r²SCAN run on AcB2C2 in No. 127 finished: density = 7.26 g/cm³, energy above competing phases = -48 meV/atom, cohesive energy = 6.65 eV/atom, states at Fermi level = 0.15 per eV per atom
r²SCAN run on La4Sb3 in No. 220 finished: volume = 33 Å³/atom [lab value: volume 32.08 Å³/atom (diffraction)]
r²SCAN run on ZrOSe in No. 129 finished: density = 6.86 g/cm³, energy above competing phases = 58 meV/atom, cohesive energy = 6.29 eV/atom
r²SCAN+D4 run on NbTe4I in No. 12 finished: electron effective mass = 0.81 m_e